Computed values

## B₄Sb₂AsP (P4̄2m, tetragonal)
PBE+D3(BJ) results
average electron effective mass: 0.31 m₀

## Al5P3As2 (R3m)
PET-MAD-S 1.6 (machine-learned potential) results
bulk modulus K: 75 GPa

## DyCoGa₃ (Pm3̄m, cubic)
PBE results
E_form: -0.49 eV atom⁻¹

## TiTaCAl (R3m, rhombohedral)
RPBE results
near-Fermi-level density of states (DOS, window half-width ≈ 0.2 eV): 0.329 states/eV per atom
mean Fermi velocity ⟨vF⟩: 3.628 10⁵ m/s

## Be₃CoO₄ (I4̄2m, tetragonal)
PBEsol+U results
highest spin moment of any atom: 2.705 Bohr magnetons

## ordered Sn₀.₂₅Ge₀.₁₂₅Si₀.₆₂₅ (Cmm2, orthorhombic)
MACE-MPA-0 (machine-learned potential) results
E_form: 0.10 eV atom⁻¹

## In₂O₃ (diindium trioxide) (P3̄m1, trigonal)
r2SCAN results
computed band gap: 1.04 eV
experimental value: In2O3 (cubic, Ia-3): band gap = 2.6 eV (indirect, forbidden)

## Ga2NSb (P3m1)
PBE results
E_form: -0.06 eV atom⁻¹

## AuCuGa₂O₄ (P6̄m2, hexagonal), 6 GPa
PBEsol results
computed minimum direct band gap: 1.561 eV

## Zr₂Ta₃C₅ (R3̄m, rhombohedral), biaxial ε∥ = -2.4%, (0001) plane
MACE-MPA-0 (machine-learned potential) results
elastic strain energy: 27.92 meV atom⁻¹
mean in-plane stress σ∥ (positive = tensile): -16.07 GPa

## CaAgP (P6̄2m, hexagonal), +0.5% [0001] uniaxial strain
PBE results
cell volume per atom: 20.2 Å³ per atom
experimental value: unstrained CaAgP (P-62m): volume = 19.93 Å³/atom (diffraction)

## Ti₃Nb₃Al₂C₄ (P3̄m1, trigonal), biaxial ε∥ = +2%, (0001) plane
PBEsol results
cell volume per atom: 13.2 Å³ per atom

## BiVC2 (P63mc), +2.4% biaxial strain in the (0001) plane, other dimensions held
PBE+D3(BJ) results
remark: without LO-TO splitting
top zone-centre optical mode: 701 cm^-1

## Ni₃Fe (R3̄m, rhombohedral)
MACE-MPA-0 (machine-learned potential) results
cell volume per atom: 11.2 Å³ per atom
experimental value: Ni3Fe (Pm-3m): volume = 11.14 Å³/atom (diffraction)

## cubic Cs3AlF6 (Fm-3m), +2% uniaxial strain along [111], other dimensions held
r2SCAN results
elastic strain energy: 1.026 meV atom⁻¹
longitudinal stress in uniaxial tension (+) or compression (−): 0.777 GPa

## Ga3P2Sb (P3m1), on the lattice of Ga3As2Sb
SevenNet-0 (machine-learned potential) results
bulk modulus K: 27 GPa

## NiCu3 (Cmmm), -1.2% biaxial strain in the (100) plane
PBEsol results
cell volume per atom: 10.9 Å³ per atom

## NbTi3O8 (Pmm2)
MACE-MPA-0 (machine-learned potential) results
bulk modulus K: 98 GPa

## Pb₂ZrSnO₆ (P4mm, tetragonal)
MACE-MPA-0 (machine-learned potential) results
cell volume per atom: 14.8 Å³ per atom

## Nb2O5 (Cmmm), -1% uniaxial strain along [001]
PBEsol results
remark: doubtful
directional harmonic mean hole mass ⟨1/mh*⟩⁻¹: 1.944 m₀

## BaSrSn₂Se₆ (Imm2, orthorhombic)
AM05 results
E_form: -0.99 eV atom⁻¹

## HfMoS₄, isolated sheet
rev-vdW-DF2 results
near-Fermi-level density of states (DOS, window half-width ≈ 0.2 eV): 0.524 states/eV per atom

## ordered Sn₀.₁₂₅Si₀.₈₇₅C (P3m1, trigonal), sheared by +4.5% between the [112̄0] and [0001] axes
LDA results
average electron effective mass: 0.42 m₀

## HfW₂TiO₈ (Cmm2, orthorhombic), biaxial ε∥ = +1.5%, (001) plane
PBE results
maximum first-shell bond length around titanium: 2.161 Å
lattice strain perpendicular to the (001) planes: -1.494 %

## cubic barium metastannate
r2SCAN results
computed minimum direct band gap: 1.567 eV
experimental value: smallest direct gap = 3.1 eV (cubic perovskite, single crystal, optical transmission)

## C54 titanium disilicide, +2.4% [010] uniaxial strain
PBE results
remark: doubtful: the average over energy may be far from the value at the Fermi level itself, and can even change the other way
near-Fermi-level density of states (DOS, window half-width ≈ 0.2 eV): 0.382 states/eV per atom

## SrMnSbF (P4/nmm), -1.5% uniaxial strain along [001]
PBEsol results
highest spin moment of any atom: 3.510 Bohr magnetons
elastic strain energy: 0.620 meV atom⁻¹
longitudinal stress in uniaxial tension (+) or compression (−): -0.572 GPa

## Cd₂MnSeTe₂ (Imm2, orthorhombic)
HSE06 results
net magnetic moment μ: 0.83 μ_B/atom

## δ-tungsten mononitride, -0.5% [11̄00] uniaxial strain
PBEsol results
near-Fermi-level density of states (DOS, window half-width ≈ 0.2 eV): 0.496 states/eV per atom
mean Fermi velocity ⟨vF⟩: 7.239 10⁵ m/s
elastic strain energy: 0.434 meV atom⁻¹
longitudinal stress in uniaxial tension (+) or compression (−): -2.738 GPa

## ordered In₀.₅Al₀.₅ (Cmmm, orthorhombic)
PBEsol results
cell volume per atom: 21.5 Å³ per atom

## CsLaCl₄ (R3̄m, rhombohedral), 4.5 GPa
WC results
lowest zone-center optical phonon frequency (negative if imaginary): 47.97 cm^-1

## ordered Mg₀.₃₇₅Zn₀.₆₂₅O (Pm, monoclinic), -1% [001] uniaxial strain
LDA results
lattice parameter along the a axis: 7.582 Å
unit-cell parameter b: 3.235 Å
length of lattice vector c: 7.479 Å
mass density: 4.794 g/cm^3
average nearest-neighbour interatomic distance: 1.947 Å
shortest center-to-vertex distance in the O coordination polyhedron: 1.938 Å